Calculated properties

formula  symmetry  method  result  experiment
Lu2CdSe4  Fd-3m  r²SCAN+rVV10  theoretical direct band gap 1.05 eV  -
CaAg2Au4Sn  R-3m  r²SCAN  average QTAIM charge of Ca 1.42 e; average QTAIM charge of Ag 0.11 e; average QTAIM charge of Au -0.60 e; average QTAIM charge of Sn 0.78 e  -
CoAu2Sn4  C2/m  r²SCAN  Co 3d orbital occupancy per atom 8.0; mean energy of the filled cobalt 3d states measured from the Fermi level -1.67 eV; Au 5d orbital occupancy per atom 9.6; mean energy of the filled gold 5d states measured from the Fermi level -5.18 eV; Sn 5s orbital occupancy per atom 1.6; mean energy of the filled tin 5s states measured from the Fermi level -7.20 eV  -
KHg2UCl6  Fm-3m  r²SCAN+U  magnetic polarization J 0.032 T  -
Mg2Ag4In3  R-3m  r²SCAN  mean Mg Bader volume 6.8 Å^3; mean Ag Bader volume 24.3 Å^3; mean In Bader volume 23.8 Å^3  -
MgTa2Pd9  P4/mmm  r²SCAN  ε2 at 3 eV excluding the intraband (Drude) term 22; ε2 at 5 eV excluding the intraband (Drude) term 7.0  -
C15 ThMg2  -  r²SCAN  bare plasma frequency ωpl 3.68 eV; Fermi velocity vF (rms) 4.07 ×10⁵ m/s; electrical resistivity times electron MFP 15.5 ×10⁻¹⁶ Ω m²  -
W3CoB3  Cmcm  r²SCAN  volume 10 Å³ per atom  volume 10.24 Å³/atom (diffraction)
TiGeTe4  Cmc21  GW (G₀W₀@r²SCAN)  theoretical band gap 0.5 eV  -
GdInF6  Fm-3m  r²SCAN shifted to the HSE06 gap  E_onset (direct absorption, α = 10/μm) 8.96 eV; coefficient of direct absorption for 589 nm light 0.00 per μm; η_max of an ideal 0.5 μm thick solar cell (direct transitions only) 0.0 %  -
CuZrF6·4H2O  P2_1/c  r²SCAN+rVV10  44 component of the elastic stiffness tensor in Voigt notation 10.8 GPa; 55 component of the elastic stiffness tensor in Voigt notation 27.1 GPa; 66 component of the elastic stiffness tensor in Voigt notation 16.6 GPa; 15 component of the elastic stiffness tensor in Voigt notation -13.4 GPa; 25 component of the elastic stiffness tensor in Voigt notation -7.3 GPa; 35 component of the elastic stiffness tensor in Voigt notation -11.0 GPa  -
Ca2FeTaO6  P2_1/m  r²SCAN+U  ∂Eg/∂p -1.2 meV/GPa; theoretical hydrostatic deformation potential of the gap (dE_g/dlnV) 0.22 eV; theoretical dE_g^dir/d ln V -0.11 eV; log-log slope of magnetic moment versus volume 0.05; K 173 GPa  -
Li2YTl  Fm-3m  r²SCAN  average QTAIM charge of Li 0.82 e; average QTAIM charge of Y 1.31 e; average QTAIM charge of Tl -2.96 e  -
C11H12N2O  P2_1  r²SCAN+rVV10  volume 9 Å³ per atom  -
LaPdAuSn  P-3m1  r²SCAN  ħω_p (intraband, unscreened) 4.39 eV; minimum unscreened plasma energy over polarizations 3.14 eV; lowest bulk plasmon energy 12.18 eV; absorptance averaged over the solar spectrum in the opaque limit 44 %; T_lum (film thickness 10 nm) 36 %; hyperbolic spectral bandwidth Δ(ħω) 0.00 eV  -
RbMgVCl6  C2  r²SCAN+U+rVV10  rubidium electric field gradient (Vzz) -3.44 ×10²¹ V/m²; (Vxx − Vyy)/Vzz at the Rb site 0.05; magnitude of the Rb quadrupole coupling constant 11.1 MHz; Rb NQR frequency ν_NQR (highest line) 5.56 MHz; magnesium electric field gradient (Vzz) 0.169 ×10²¹ V/m²; (Vxx − Vyy)/Vzz at the Mg site 0.68  -
RhPt6Au  P4/mmm  r²SCAN  CIE L* 88; CIELAB red-green coordinate a* 0.00; colour coordinate b* 3; C* (CIELAB color) 3  -
C14H10BrF3O4  P-1  r²SCAN+rVV10  average electron effective mass 25.00 m0  -
KFe(SeO4)2  R-3  HSE06  theoretical band gap 3.9 eV  -
Ca2CuAu4Ge3  P-4m2  r²SCAN  hyperbolic spectral bandwidth Δ(ħω) 0.00 eV; average interband contribution to Im(ε) in the 800–2500 nm range 28  -
V12Pt3Ga  Pmmm  r²SCAN  Fermi-level DOS including spin-orbit effects 0.95 per eV per atom  -
In3PuCl6  P2_1/c  r²SCAN+U  Pu magnetic moment 4.72 μB  -
Ba3Au4Zn2  C2/m  r²SCAN  volume-normalized absorption cross section of a small nanosphere in water (400–700 nm) 31 μm²/μm³; volume-normalized absorption cross section of a small nanosphere in water (700–1350 nm) 9.1 μm²/μm³  -
Ti8FeCo2  C2/m  r²SCAN  D(EF) 0.59 per eV per atom  -
TiNiRhGe  I-4m2  r²SCAN  ε2 at 0.5 eV excluding the intraband (Drude) term 30; ε2 at 0.75 eV excluding the intraband (Drude) term 30; ε2 at 1 eV excluding the intraband (Drude) term 29; ε2 at 1.25 eV excluding the intraband (Drude) term 33; ε2 at 1.5 eV excluding the intraband (Drude) term 32; ε2 at 2 eV excluding the intraband (Drude) term 25  -
La3YO6  Ia-3  r²SCAN  DOS effective mass md* of the conduction band 0.66 m0; effective DOS Nc (T = 300 K) 1.4e+19 cm^-3; E_CB2 − E_CB1 0.72 eV; hole mass 1.9 m0; valence band DOS mass 1.6 m0; effective density of states in the valence band at 300 K 5.2e+19 cm^-3  -
Ta3Mo2Fe  P4/mmm  r²SCAN  ε2 at 0.5 eV excluding the intraband (Drude) term 112; ε2 at 0.75 eV excluding the intraband (Drude) term 65; ε2 at 1 eV excluding the intraband (Drude) term 57; ε2 at 1.25 eV excluding the intraband (Drude) term 33; ε2 at 1.5 eV excluding the intraband (Drude) term 26; ε2 at 2 eV excluding the intraband (Drude) term 24  -
CeB4  P4/mbm  r²SCAN  ε2 at 3 eV excluding the intraband (Drude) term 9.5; ε2 at 5 eV excluding the intraband (Drude) term 8.5  -
Nb2GaC MAX phase  -  r²SCAN  D(EF) 0.43 per eV per atom  -
BaFeSi4O10  P4/ncc  r²SCAN+U  average spin moment ms per Fe site including the moments it induces 4 μB  -
Ni12IrGe3  P4/mmm  r²SCAN  11 component of the elastic stiffness tensor in Voigt notation 304 GPa; 12 component of the elastic stiffness tensor in Voigt notation 172 GPa; 13 component of the elastic stiffness tensor in Voigt notation 173 GPa; 33 component of the elastic stiffness tensor in Voigt notation 306 GPa; 44 component of the elastic stiffness tensor in Voigt notation 110 GPa; 66 component of the elastic stiffness tensor in Voigt notation 117 GPa  -
Ti6IrGa  Pm-3  r²SCAN  nearest-neighbour spacing d(Ti–Ti) 2.51 Å; Ti–Ir nearest-neighbor distance 2.81 Å; Ti–Ga nearest-neighbor distance 2.82 Å  -